{"compound": "ordered InP0.625Sb0.375", "space_group": "P1", "system": "Te substituting for Sb (Te(Sb)) (site 1 of 3), 1-in-6 replacement", "method": "r2SCAN meta-GGA", "length of lattice vector a [Å]": 4.369, "lattice constant b [Å]": 7.578, "c [Å]": 14.43, "average distance from the impurity site to the 4 nearest atoms [Å]": 2.896, "change in average atomic volume [%]": 1.040}
{"compound": "(010)-oriented Hg2MgTe3 surface", "space_group": "Imm2", "system": "20.6 Å thick film", "method": "HSE06 hybrid DFT", "computed band gap [eV]": 1.33}
{"compound": "(100)-oriented RhRu5 surface", "space_group": "C2/m", "system": "14.1 Å thick film", "method": "TM", "work function φ [eV]": 4.66}
{"compound": "Ca5Au2", "space_group": "C2/c", "system": "(001) surface, 11.4 Å film", "method": "GGA-PBEsol", "specific surface energy [J/m²]": 0.69}
{"compound": "Pd2BaGeAs", "space_group": "I4/mmm", "method": "v2-sregTM", "remark": "doubtful", "mean density of states in a window of roughly ±0.2 eV centred on E_F [states/eV per atom]": 0.375}
{"compound": "Al7Ti", "space_group": "C2/m", "system": "neutral Al vacancy defect (v(Al)) (site 4 of 4), supercell of 32 atoms", "method": "HSE06 hybrid DFT", "mean density of states in a window of roughly ±0.4 eV centred on E_F [states/eV per atom]": 0.413}
{"compound": "(110)-oriented Cr4W surface", "space_group": "I4/m", "system": "4.6 Å thick film", "method": "MACE-MPA-0 (machine-learned potential)", "specific surface energy [J/m²]": 3.23}
{"compound": "LaH2I", "space_group": "R-3m", "method": "optB88-vdW", "direction-averaged hole mass m_h (harmonic mean) [m_0]": 0.527}
{"compound": "BiSn2Zn", "space_group": "R3m", "method": "HSE06 hybrid DFT", "remark": "doubtful: it includes the strain energy of another functional's geometry", "formation energy per atom [eV per atom]": 0.16}
{"compound": "HfS3", "space_group": "P21/m", "system": "Ru substituting for S (site 2 of 3), 8.33% Ru", "method": "r2SCAN+rVV10", "length of lattice vector a [Å]": 5.194, "lattice constant b [Å]": 3.633, "c [Å]": 8.860, "average distance from the dopant atom to the nearest neighboring atom [Å]": 2.242, "change in average atomic volume [%]": 1.935}
{"compound": "(110)-oriented NbTa2ZrN4 surface", "space_group": "P4mm", "system": "11.0 Å thick film", "method": "r2SCAN meta-GGA", "work function φ [eV]": 2.62}
{"compound": "SnBr2", "space_group": "Pnma", "system": "neutral Br vacancy (2-fold site), 24-atom cell, Sn-rich", "method": "DFT-LDA", "remark": "doubtful: it includes the strain energy of another functional's geometry", "energy of formation [eV]": 1.53}
{"compound": "Pd3Pt3GeSi2", "space_group": "P3", "method": "optB86b-vdW", "mean density of states in a window of roughly ±0.4 eV centred on E_F [states/eV per atom]": 0.222}
{"compound": "InAgSe2", "space_group": "R-3m", "system": "Au substituting for In (Au(In)), 1-in-7 replacement", "method": "optB88-vdW", "remark": "doubtful: it includes the strain energy of another functional's geometry", "substitution energy [eV]": 1.24}
{"compound": "ZrHf2Se3S3", "space_group": "Cm", "method": "rev-vdW-DF2", "direction-averaged hole mass m_h (harmonic mean) [m_0]": 0.540, "polycrystalline shear modulus in the Voigt-Reuss-Hill approximation [GPa]": 25.03, "Hill Young's modulus E_H [GPa]": 60.72, "maximum phonon frequency at Γ (simulation cell) [cm⁻¹]": 302.0, "excess enthalpy over a mechanical mixture of P-31m ZrHf2Se6 and P-31m ZrHf2S6 [meV atom⁻¹]": 2.281, "Poisson's ratio (Voigt–Reuss–Hill average)": 0.213}
{"compound": "(10-10)-oriented In3Sb2 surface", "space_group": "P-3m1", "system": "12.7 Å thick film", "method": "r2SCAN meta-GGA", "work function φ [eV]": 4.30}
{"compound": "Sn2Pt2NbSc", "space_group": "Pmn2_1", "system": "neutral Sc vacancy defect (v(Sc)), supercell of 24 atoms", "method": "HSE06 hybrid DFT", "computed maximum bandgap in the neighbourhood of the Fermi energy [eV]": 0.400, "computed energy of the lowest unoccupied state relative to the highest occupied state [eV]": 0.000}
{"compound": "(001)-oriented V2TaN surface", "space_group": "C2/m", "system": "5.6 Å thick film", "method": "PBEsol+DMFT", "max. long-lived d moment (PM state) [Bohr magnetons]": 1.214, "highest instantaneous on-site magnetic moment of the d electrons [Bohr magnetons]": 2.241, "quasiparticle mass enhancement factor m*/m_b": 1.838}
{"compound": "SnTe2", "space_group": "Pa-3", "system": "(110) surface, 7.9 Å film", "method": "GGA-PBEsol", "specific surface energy [J/m²]": 0.22}
{"compound": "(010)-oriented HgCsFCl2 surface", "space_group": "P2_1/m", "system": "4.5 Å thick film", "method": "DFT-LDA", "remark": "doubtful: it includes the strain energy of another functional's geometry", "specific surface energy [J/m²]": 0.20}
{"compound": "(010)-oriented AlIn2Sb3 surface", "space_group": "Imm2", "system": "13.6 Å thick film", "method": "HSE06@PBE", "computed band gap [eV]": 1.30}
{"compound": "(11-20)-oriented Na6AsBi surface", "space_group": "P-6m2", "system": "13.1 Å thick film", "method": "r2SCAN meta-GGA", "E_vac − E_CBM [eV]": 3.28}
{"compound": "ZrPbO3", "space_group": "Imma", "system": "Sc substituting for Zr (Sc(Zr)), 1-in-6 replacement", "method": "PET-OMAD-S (machine-learned potential)", "substitution energy [eV]": 1.24}
{"compound": "V2Nb3N5", "space_group": "Cm", "method": "r2SCAN meta-GGA", "volume per atom [Å3/atom]": 10.0}
{"compound": "Ga4Al3P3As4", "space_group": "Cm", "method": "r2SCAN meta-GGA", "length of lattice vector a [Å]": 28.20, "lattice constant b [Å]": 3.950, "c [Å]": 5.574}
{"compound": "Cd9Al3Mn2", "space_group": "C2", "method": "r2SCAN meta-GGA", "D_calc [g cm⁻³]": 7.073, "mean nearest-neighbour (NN) spacing [Å]": 2.768, "length of lattice vector a [Å]": 7.094, "lattice constant b [Å]": 8.296, "c [Å]": 9.612, "angle β between the conventional lattice vectors a and c [deg]": 93.40}
{"compound": "(110)-oriented AlRu4Ta3 surface", "space_group": "P4/mmm", "system": "4.3 Å thick film", "method": "r2SCAN+SOC", "remark": "doubtful: it includes the strain energy of another functional's geometry", "specific surface energy [J/m²]": 2.41}
{"compound": "Lu3YLa2O9", "space_group": "P3m1", "method": "GGA-PBEsol", "average ε_∞": 4.732, "directionally averaged long-wavelength refractive index": 2.175}
{"compound": "(100)-oriented NiSrSiN surface", "space_group": "P4/nmm", "system": "7.5 Å thick film", "method": "GGA-PBEsol", "work function φ [eV]": 3.06}
{"compound": "Cs3FrH4O4", "space_group": "P1", "method": "HSE06 hybrid DFT", "computed band gap [eV]": 4.94}
{"compound": "BaCdOS", "space_group": "P63mc", "system": "(11-20) surface, 8.3 Å film", "method": "PBEsol+D3", "E_vac − E_CBM [eV]": 2.03}
{"compound": "PbFeO3", "space_group": "R-3", "method": "r2SCAN+rVV10", "mean density of states in a window of roughly ±0.4 eV centred on E_F [states/eV per atom]": 0.290, "spin polarization ratio near the Fermi energy [%]": 85.78, "largest atomic spin magnetic moment [Bohr magnetons]": 3.401, "experiment": "PbFeO3 (charge-ordered orthorhombic perovskite superstructure, Cmcm): ordered moment 3.8 μB (for Fe, 2 K, neutron powder diffraction)"}